Lattice constant c: calculated and measured

ErCuGe (P63mc): calculated: PBEsol 7.184 Å | lab: 7.08 Å (polycrystal, 300 K, powder XRD)
SrBe2N2 (I4/mcm): calculated: HSE06 7.556 Å; PBEsol 7.456 Å; r²SCAN 7.581 Å | lab: 7.551 Å (diffraction)
NdIr2Ge2 (P4/nmm): calculated: PBEsol 10.07 Å | lab: 10.032 Å (CaBe2Ge2 type)
NaNCO (R3m): calculated: HSE06 15.1 Å; PBEsol 15.1 Å; PBE 15.19 Å; r²SCAN 15.07 Å; LDA 14.95 Å | lab: 15.1 Å
ErTi2Ga4 (I4/mmm): calculated: PBEsol 5.366 Å | lab: 5.47 Å (diffraction)
PbSb2O6-type SrSb2O6 (P-31m): calculated: PBE 5.464 Å; PBEsol 5.378 Å; r²SCAN 5.401 Å | lab: 5.366 Å (294 K, diffraction)
Sc2FeIr5B2 (P4/mbm): calculated: PBE 3.076 Å; r²SCAN 3.038 Å | lab: 3.028 Å (X-ray diffraction)
Ba2H3NO6 (P-62m): calculated: PBE 3.831 Å; r²SCAN 3.801 Å; PBEsol 3.758 Å | lab: 3.803 Å (150 K, diffraction)
VSe2 (P-3m1): calculated: r2SCAN+D3(BJ) 6.172 Å; rev-vdW-DF2 6.142 Å; PBE+D3(BJ) 5.978 Å | lab: 6.104 Å; 6.1 Å (1T); 6.122 Å (CdI2 type); 6.134 Å (CdI2 type)
Sn6SiO8 (P63mc): calculated: PBEsol 11.79 Å; PBE 12.05 Å | lab: 11.96 Å (diffraction)
Sr2CuFeO3Se (P4/nmm): calculated: PBEsol 15.89 Å; r²SCAN 15.99 Å | lab: 15.971 Å (300 K, synchrotron powder X-ray diffraction)
SrBiS2F (P4/nmm): calculated: PBE+D3(BJ) 13.93 Å; r2SCAN+D3(BJ) 13.91 Å | lab: 13.814 Å (tetragonal LaOBiS2-type, powder, 300 K, synchrotron X-ray PDF refinement); 13.754 Å (tetragonal layered, single crystal, 293 K, single-crystal XRD); 13.798 Å (tetragonal LaOBiS2-type, powder XRD)
Ti2CCl2 (P-3m1): calculated: rVV10 8.63 Å | lab: 8.697 Å (powder XRD)
CeMn2Si2 (I4/mmm): calculated: PBEsol 10.25 Å | lab: 10.523 Å (ThCr2Si2 type, powder, X-ray diffraction)
NdC3O6H3 (R3m): calculated: PBEsol 4.026 Å | lab: 4.064 Å (296 K, X-ray diffraction)
BaBPF10 (P-62m): calculated: PBE 6.235 Å | lab: 6.154 Å (single crystal, 200 K, single-crystal X-ray diffraction)